First-principles data

According to revPBE, MgSc4CdAl2 (space group R-3m) (-3% biaxial strain in the (10-10) plane) has an average DOS within approximately ±0.2 eV of the Fermi level of 0.701 states/eV per atom. According to DFT (PBEsol), Y4AlN5 (space group R-3m) (remark: doubtful: the gap is so narrow that the bands may be inverted) has an orientationally averaged effective hole mass (harmonic average) of 0.400 mₑ. According to DFT (PBEsol), SnS (space group Pnma) (+1.5% biaxial strain in the (100) plane) has an E_strain of 2.743 meV atom⁻¹ and an average in-plane stress (tensile positive) of 1.244 GPa. According to DFT (r2SCAN), Pd4GeSi (space group Pmmn) (at 4 GPa) has a calculated band gap of 0.00 eV. In the lab, MgZnO2 (alloy, P63mc) shows a band gap of 4.5 eV (film). At the AM05 level, MgZnO2 (space group Pm) (+2% biaxial strain in the (010) plane) shows a calculated min. direct gap of 1.646 eV. At the DFT (LDA) level, Sc2InBN4 (space group P2/m) shows a cell volume per atom of 12.2 A^3/atom. At the TPSS level, BaB2ZrO6 (space group R-3) shows a calculated band gap of 4.55 eV. According to MACE-MPA-0 (machine-learned potential), ThC (space group Fm-3m) (on the lattice of ThN) (remark: without LO-TO splitting) has a highest optical phonon frequency at Γ of 176 cm⁻¹. According to vdW-DF2, Zn3GeO4 (space group R3m) (+1.5% biaxial strain in the (0001) plane) has an E_strain of 3.946 meV atom⁻¹ and an average in-plane stress (tensile positive) of 2.865 GPa. According to DFT (PBE), Ga2Al3P5 (space group I-4m2) (at 4.5 GPa) has a static dielectric constant κ of 10.9. According to GLLB-SC, LiCl (space group P63/mmc) (remark: doubtful) has an orientationally averaged effective hole mass (harmonic average) of 1.652 mₑ. At the PBE+U level, Sr2Co3O5 (space group C2/m) shows a largest local magnetic moment (spin contribution) of 2.600 Bohr magnetons. According to B3LYP, SnGe3Se3Te (space group Pm) has a calculated band gap of 1.20 eV. According to revPBE+D3(BJ), AuIn (space group P4/mmm) has an average DOS within approximately ±0.2 eV of the Fermi level of 0.281 states/eV per atom and an average electron speed at the Fermi level of 12.38 10⁵ m/s. According to DFT (LDA), Ba4HfZr3O12 (space group Im-3m) (+2% biaxial strain in the (001) plane, other dimensions held) has an average in-plane stress (tensile positive) of 7.860 GPa. At the LAK level, In3GaP4 (space group Amm2) (C2 order) (remark: doubtful: it includes the strain energy of another functional's geometry) shows an E_f of -0.46 eV per atom. According to rev-vdW-DF2, Re2O4Cl5 (space group P1) (-0.75% biaxial strain in the (001) plane) has a largest local magnetic moment (spin contribution) of 0.707 Bohr magnetons, an E_strain of 0.356 meV atom⁻¹ and an average in-plane stress (tensile positive) of -0.161 GPa. According to DFT (PBEsol), MgCdZnO3 (space group P3m1) (+2% biaxial strain in the (11-20) plane, other dimensions held) has an avg. NN distance r_NN of 2.187 Å, a smallest first-neighbour distance of oxygen of 2.145 Å and a longest O–X distance (X = first-shell neighbor) of 2.363 Å. At the DFT (PBE) level, IrCoNiSi6 (space group I4mm) shows an average DOS within approximately ±0.2 eV of the Fermi level of 0.279 states/eV per atom. At the HSE06@PBE level, BaAl2HfO6 (space group P4/mmm) (on the lattice of SrAl2HfO6) shows a calculated band gap of 3.92 eV. At the DFT (r2SCAN) level, YSc3AlN5 (space group Imm2) (+2.4% biaxial strain in the (010) plane) shows a longest Y–X distance (X = first-shell neighbor) of 2.435 Å and a perpendicular strain ε_⊥ along the (010) normal of -1.433 %. At the DFT (PBE) level, RuZr2NbN4 (space group Cmmm) shows a calculated band gap of 0.00 eV. When SiO2 (phase not stated) is measured, the formation enthalpy is -911 kJ/mol. According to TPSS, fluorite-type SiO2 (remark: doubtful: it includes the strain energy of another functional's geometry) has an E_f of -1.68 eV per atom. According to DFT (PBEsol), GaAlP2 (space group P-4m2) (-1.5% uniaxial strain along [100]) has an E_strain of 2.026 meV atom⁻¹ and a uniaxial normal stress (compression negative) of -2.047 GPa. Experimentally, Nb2O5 (C2/c) has a volume of 11.91 Å³/atom (diffraction). According to DFT (PBEsol), Nb2O5 (space group Pmmn) has a cell volume per atom of 13.9 A^3/atom. In experiments on BiNbO4 (P-1) at ambient pressure, the volume is 13.55 Å³/atom (diffraction). At the RPBE level, BiNbO4 (space group I-4m2) (at 5 GPa) shows a cell volume per atom of 15.9 A^3/atom. In the lab, NiFe (alloy, Fm-3m) shows an ordered moment of 2.6 μB (for Fe, neutron diffuse scattering). At the DFT (PBEsol) level, NiFe (space group Pm-3m) shows an average DOS within approximately ±0.2 eV of the Fermi level of 1.595 states/eV per atom, an average electron speed at the Fermi level of 2.635 10⁵ m/s, a DOS spin polarization near E_F of -79.12 % and a largest local magnetic moment (spin contribution) of 2.724 Bohr magnetons. Experimentally, AgCrS2 (R3m) has an ordered moment of 2.66 μB (for Cr, 1.5 K, neutron powder diffraction). According to revPBE, AgCrS2 (space group R3m) has a largest local magnetic moment (spin contribution) of 2.735 Bohr magnetons. At the DFT (r2SCAN) level, In3GaAs4 (space group Cm) shows a cell volume per atom of 27.0 A^3/atom. At the DFT (PBE) level, HgZnTe2 (space group R3m) shows a cell volume per atom of 33.0 A^3/atom. In experiments on SiC (P63mc), the band gap is 3.2 eV (2H). According to GW (G0W0@PBE), 2H-SiC (started as wurtzite) has a calculated band gap of 3.08 eV. At the PET-OMAD-S (machine-learned potential) level, In2GaP3 (space group P3m1) (on the lattice of In2GaAs3) shows a C44 of 28.02 GPa, a ν (Hill average) of 0.184, a longitudinal wave velocity of the polycrystalline aggregate of 4.441 km/s, a transverse sound velocity v_t of the polycrystalline aggregate of 2.764 km/s and a θ_D from the mean sound velocity of 304.4 K.